Calculated properties

At the Stillinger-Weber (force field) level, CdHg₄SeTe₄ (space group R3m, rhombohedral) (remark: without LO-TO splitting) shows a maximum zone-center phonon frequency (no LO-TO splitting) of 201 cm-1.
At the GGA-PBEsol level, Cu2InScO4 (space group P-3m1) shows a CBM effective mass of 0.49 m0.
At the HSE06 hybrid DFT level, Sc3AlN4 (space group C2/m) shows a calculated Eg (direct) of 2.451 eV.
According to GGA-PBEsol, Cd₄As₂S (space group P3m1, trigonal) has a volume per atom of 28.6 Å³/atom.
At the GGA-PBE level, SnGe (space group I4̄m2, tetragonal) (+1% equibiaxial strain in (110), other strain components zero) shows an average nearest-neighbor distance of 2.898 Å, a shortest center-to-vertex distance in the Ge coordination polyhedron of 2.898 Å and a distance from Ge to its farthest first-shell neighbor of 3.112 Å.
At the PBE+D3(BJ) level, TaScSe₂Te₂ (space group P3m1, trigonal) (under uniaxial strain of +2% in the [112̄0] direction) shows a volume per atom of 24.9 Å³/atom.
At the r2SCAN meta-GGA level, InAl₃YN₅ (space group Imm2, orthorhombic) (constrained to the YSc₃InN₅ lattice) (remark: doubtful) shows a directional harmonic mean hole mass ⟨1/mh*⟩⁻¹ of 0.425 m0.
According to GGA-PBEsol, CaBaNI (space group Pmm2, orthorhombic) has a density of states within about 0.2 eV of the Fermi energy of 0.116 states/eV per atom.
Experimentally, TiBaO3 (P4mm) has a highest zone-centre phonon of 519 cm⁻¹ (polycrystal, Raman). According to PET-OMat-S (machine-learned potential), cubic TiBaO₃ (remark: without LO-TO splitting) has a maximum zone-center phonon frequency (no LO-TO splitting) of 452 cm-1.
According to GGA-PBE, CuCa₂ (space group Pnma, orthorhombic) has a density of states within about 0.4 eV of the Fermi energy of 0.770 states/eV per atom.
At the GGA-PBEsol level, CuAg₃Co₂ (space group P2/m, monoclinic) (P = 3 GPa) shows a distance from Co to its farthest first-shell neighbor of 2.798 Å and a dilatation ΔV/V of -2.028 %.
At the GGA-PBE level, AlScGaInO₆ (space group Cm, monoclinic) (under uniaxial strain of +3% in the [010] direction) shows a calculated band gap Eg of 2.05 eV.
According to HSE06@PBE, Al₂Ga₃InAs₆ (space group P3m1, trigonal) (+1% equibiaxial strain in (112̄0), other strain components zero) has a calculated band gap Eg of 0.89 eV.
According to PW91, PtSn₂S₆ (space group P3̄m1, trigonal) has a CBM effective mass of 0.40 m0.
According to HSE06@PBE, In₂AlP₂As (space group I4̄m2, tetragonal) has a calculated Eg (direct) of 1.630 eV.
According to GGA-PBE, CdSeO₄ (space group Cmcm, orthorhombic) (+2.25% strain along [100], no Poisson relaxation) has an average nearest-neighbor distance of 1.767 Å, a shortest center-to-vertex distance in the Cd coordination polyhedron of 2.246 Å and a distance from Cd to its farthest first-shell neighbor of 2.412 Å.
At the GGA-PBEsol level, SiSn (space group Fmmm, orthorhombic) shows a volume per atom of 28.2 Å³/atom.
At the r2SCAN meta-GGA level, Pd₂Si (space group P6₃/mmc, hexagonal) shows a density of states within about 0.2 eV of the Fermi energy of 0.419 states/eV per atom.
According to PET-OMat-S (machine-learned potential), TaSiC₂ (space group P4̄m2, tetragonal) has a volume per atom of 12.4 Å³/atom.
At the PBE+D3(BJ) level, InS (space group P6̄m2, hexagonal) shows a min. optical phonon freq. at Γ (imag. as negative) of 23.33 cm-1.
As measured, unstrained CrAgS2 (R3m) has a volume of 18.11 Å³/atom (diffraction). At the PET-OMat-S (machine-learned potential) level, CrAgS₂ (space group R3m, rhombohedral) (under uniaxial strain of -2% in the [0001] direction) shows a volume per atom of 18.4 Å³/atom.
At the AM05 level, FeBiO₃ (space group R3c, rhombohedral) (ferromagnetic (0001) planes stacked antiferromagnetically) shows a calculated band gap Eg of 0.81 eV.
According to PET-OMat-S+D3(BJ) (machine-learned potential), Sr₂CP₂Cl₂ (space group C2/m, monoclinic) ((001)-plane biaxial strain: -3%) has an E_strain of 5.035 meV per atom and an average in-plane normal stress (+ tensile, − compressive) of -1.035 GPa.
According to GGA-PBEsol, NiCu2 (space group Fm-3m) (remark: without LO-TO splitting) has a maximum zone-center phonon frequency (no LO-TO splitting) of 275 cm-1.